Al₄Hf₂C₅ (R3̄m) by DFT (PBEsol) → lattice constant a 3.309 Å, lattice constant c 40.67 Å
potassium tetrachloroaurate (P2₁/c), platinum at the gold position (site 2 of 2), 1-in-4 replacement by DFT (PBE) → lattice constant a 9.126 Å, lattice constant b 6.561 Å, lattice constant c 12.51 Å, mean distance from the doped site to its 4 nearest neighbours 2.284 Å, change in volume per atom -0.266 %
InAl7N8 (P3m1), C substituting for N (site 5 of 8), 12.5% C by DFT (PBEsol) → lattice constant a 3.158 Å, lattice constant c 20.73 Å, mean distance from the doped site to its 3 nearest neighbours 1.984 Å, change in volume per atom 1.315 %
Sc₂InN₃ (P3̄m1) by DFT (PBE) → lattice constant a 3.240 Å, lattice constant c 15.79 Å
bcc strontium, substitutional cesium atom, doped with 6.25% cesium by DFT (PBEsol) → lattice constant a 4.724 Å, mean distance from the doped site to its 8 nearest neighbours 4.185 Å, change in volume per atom 3.086 %
ordered In₁.₅Ga₀.₅O₃ (R3), phosphorus at the oxygen position (site 1 of 2), doped with 8.33% phosphorus by DFT (PBE) → lattice constant a 5.532 Å, lattice constant c 15.39 Å, mean distance from the doped site to its 4 nearest neighbours 2.645 Å, change in volume per atom 9.643 %
ordered Cd₀.₅Zn₀.₅Te (P4̄m2), gallium at the cadmium position, 1-in-8 replacement by DFT (PBE) → lattice constant a 4.503 Å, lattice constant c 6.449 Å, mean distance from the doped site to its 4 nearest neighbours 2.803 Å, change in volume per atom 0.077 %
MnVO4 (Cmmm) by DFT (PBEsol) → lattice constant a 6.284 Å, lattice constant b 6.350 Å, lattice constant c 2.803 Å
kesterite CZTS by DFT (PBEsol) → lattice constant a 5.376 Å, lattice constant c 10.76 Å; vs experiment: a = 5.434 Å (tetragonal)
bismuth antimonide (R3m) by DFT (PBEsol) → lattice constant a 4.434 Å, lattice constant c 11.37 Å, density 8.508 g/cm³, mean distance to the nearest neighbour 3.004 Å, shortest distance between two atoms 3.004 Å; vs experiment: BiSb (R-3m): density = 8.392 g/cm³ (284.15 K, specific gravity of Bi-Sb alloy)
WMo6 (C2/m) by DFT (PBE) → lattice constant a 18.19 Å, lattice constant b 4.474 Å, lattice constant c 2.742 Å, density 11.37 g/cm³, mean distance to the nearest neighbour 2.738 Å, β of the conventional cell 95.80 °
TiSn₂Se₆ (P3̄m1), antimony at the tin position, 1-in-8 replacement by PBE+D3(BJ) → lattice constant a 3.743 Å, lattice constant c 17.95 Å, mean distance from the doped site to its 6 nearest neighbours 2.741 Å, change in volume per atom -0.072 %
TiCo₂Al₂ (I4mm) by DFT (PBEsol) → lattice constant a 2.806 Å, lattice constant c 15.82 Å
YAl₃In₂N₆ (P3m1) by DFT (PBEsol) → lattice constant a 3.115 Å, lattice constant c 15.30 Å
TiSi2-type titanium digermanide by DFT (PBE) → lattice constant a 5.070 Å, lattice constant b 8.661 Å, lattice constant c 8.831 Å, density 6.617 g/cm³, mean distance to the nearest neighbour 2.641 Å, shortest distance between two atoms 2.641 Å; vs experiment: a = 8.611, b = 5.031, c = 8.789 Å (powder XRD, on the paper's own axes), density = 6.69 g/cm³ (TiSi2 type, X-ray)
C14 Laves phase LuOs₂ by DFT (PBEsol) → lattice constant a 5.213 Å, lattice constant c 8.683 Å; vs experiment: a = 5.254, c = 8.661 Å (C14)
molybdenum ditelluride, two-dimensional (2D) nanosheet by r2SCAN meta-GGA → lattice constant a 3.561 Å, height between the outermost atoms 3.582 Å
HgSiCSe (R3m) by PBE+D3(BJ) → lattice constant a 3.824 Å, lattice constant c 18.98 Å, density 6.624 g/cm³, mean distance to the nearest neighbour 2.070 Å, mean spacing of the layers 6.328 Å
Pt₂Ru₃ (I4/mmm), -0.8% biaxial strain in the (001) plane by DFT (PBE) → lattice constant a 2.698 Å, lattice constant c 19.75 Å
ordered W₀.₅Mo₀.₅Ge₀.₅Si₁.₅ (P4mm), niobium at the molybdenum position, 1-in-4 replacement by r2SCAN meta-GGA → lattice constant a 3.245 Å, lattice constant c 7.955 Å, mean distance from the doped site to its 10 nearest neighbours 2.645 Å, change in volume per atom 1.019 %
ordered Ga₀.₅Al₀.₅Sb (P3m1) by DFT (PBE) → lattice constant a 4.388 Å, lattice constant c 7.224 Å, density 4.690 g/cm³, mean distance to the nearest neighbour 2.691 Å, shortest distance between two atoms 2.690 Å
Ti₂NbCAs₂ (P3m1), zirconium at the titanium position (6-fold site), 1-in-8 replacement by DFT (PBEsol) → lattice constant a 3.335 Å, lattice constant c 9.244 Å, mean distance from the doped site to its 6 nearest neighbours 2.650 Å, change in volume per atom 1.534 %
ordered Ta₀.₅Nb₀.₅C (R3̄m), molybdenum at the niobium position, 1-in-7 replacement by DFT (PBE) → lattice constant a 3.164 Å, lattice constant c 15.49 Å, mean distance from the doped site to its 6 nearest neighbours 2.253 Å, change in volume per atom -0.490 %
Li₂AgSn (Fm3̄m) by DFT (PBE) → lattice constant a 6.538 Å, density 5.715 g/cm³, mean distance to the nearest neighbour 2.831 Å, shortest distance between two atoms 2.831 Å; vs experiment: a = 6.565 Å (diffraction)
boron nitride (P6̄m2) by rev-vdW-DF2 → lattice constant a 2.511 Å, lattice constant c 6.477 Å; vs experiment: a = 2.504, c = 6.661 Å (α, hexagonal)
NaBa3N (P63/mmc), C substituting for N, 1 in 6 by r2SCAN meta-GGA → lattice constant a 8.527 Å, lattice constant c 6.994 Å, mean distance from the doped site to its 6 nearest neighbours 2.775 Å, change in volume per atom 0.966 %
Fe₂NiB₃ (Cmcm) by DFT (PBEsol) → lattice constant a 2.848 Å, lattice constant b 22.00 Å, lattice constant c 2.964 Å
tungsten ditelluride, two-dimensional (2D) nanosheet by DFT (PBE) → lattice constant a 3.567 Å, height between the outermost atoms 3.638 Å
ordered Ta₀.₅Nb₀.₅N (Cm) by r2SCAN meta-GGA → lattice constant a 7.700 Å, lattice constant b 2.946 Å, lattice constant c 7.701 Å
CsRbAgSbCl6 (F-43m), Zn substituting for Sb, 1 in 4 by r2SCAN meta-GGA → lattice constant a 10.51 Å, change in volume per atom -4.210 %
β-lutetium pyrosilicate by DFT (PBEsol) → lattice constant a 6.755 Å, lattice constant b 8.838 Å, lattice constant c 4.751 Å, density 6.204 g/cm³, mean distance to the nearest neighbour 1.744 Å, β of the conventional cell 102.1 °; vs experiment: a = 6.762, b = 8.835, c = 4.711 Å (293 K, X-ray diffraction, on the paper's own axes), density = 6.23 g/cm³ (thortveitite type, monoclinic)
ordered Ge₀.₂₅Si₀.₇₅O₂ (C2/m), fluorine at the oxygen position (site 1 of 3), doped with 6.25% fluorine by DFT (PBE) → lattice constant a 8.676 Å, lattice constant b 5.554 Å, lattice constant c 4.367 Å, mean distance from the doped site to its 3 nearest neighbours 1.954 Å, change in volume per atom 3.787 %